First-principles data

Calculations on C2N2S (Pbca) (+3% biaxial strain in the (100) plane) with evGW0@r²SCAN yield a calculated Eg (direct) of 7.599 eV.
Calculations on CS2 (P42/mnm) with HSE06+D3 yield a calculated Eg (direct) of 4.068 eV.
Calculations on CdSiF₆ (R3̄, no. 148) with DD-r²SCANH yield a calculated Eg (direct) of 11.28 eV.
Calculations on SnSi₅ (C222, no. 21) with PBEsol0 yield a calculated Eg (direct) of 1.538 eV.
In the lab, SrTiO3 (I4/mcm) shows a band gap of 3.26 eV (perovskite, single crystal, 3 K, optical absorption). With HSE06 hybrid DFT, we obtain for tetragonal SrTiO₃ a calculated Eg (direct) of 3.356 eV.
Calculations on CSe₂ (P4₂/mnm, no. 136) (at 3 GPa) with rVV10 yield a calculated Eg (direct) of 1.491 eV.
Calculations on C5H12N2S (P21/c) (at 1 GPa) with HSE06+D3(BJ) yield a calculated Eg (direct) of 5.180 eV and a hole conductivity effective mass (directional harmonic mean) of 3.201 m₀.
With HSE06+D3(BJ), we obtain for Au2SiO3 (P21/m) a calculated Eg (direct) of 2.279 eV.
With HSE06 hybrid DFT, we obtain for Cu₂BiSbS₂Cl₄ (Amm2, no. 38) a calculated Eg (direct) of 1.500 eV and a median energy of optical excitations of 5.941 eV.
Calculations on CuAl₃In₂Se₈ (P4̄, no. 81) with HSE06 hybrid DFT yield a calculated Eg (direct) of 1.826 eV and a median energy of optical excitations of 6.363 eV.
Calculations on CaAg₂SnSSe₃ (P1, no. 1) with HSE06 hybrid DFT yield a calculated Eg (direct) of 1.286 eV.
Calculations on ZnO2 (Pa-3) (-3% uniaxial strain along [111]) with HSE06 hybrid DFT yield a calculated Eg (direct) of 4.617 eV, a strain energy of 5.526 meV per atom and a longitudinal stress in uniaxial tension (+) or compression (−) of -5.655 GPa.